DFT results

According to DFT-r2SCAN, TmCuB5O10 in Ibam, orthorhombic has an atomic volume of 9.7 Å³/atom. Experimentally, TmCuB5O10 (Iba2) has a volume of 9.78 Å³/atom (diffraction).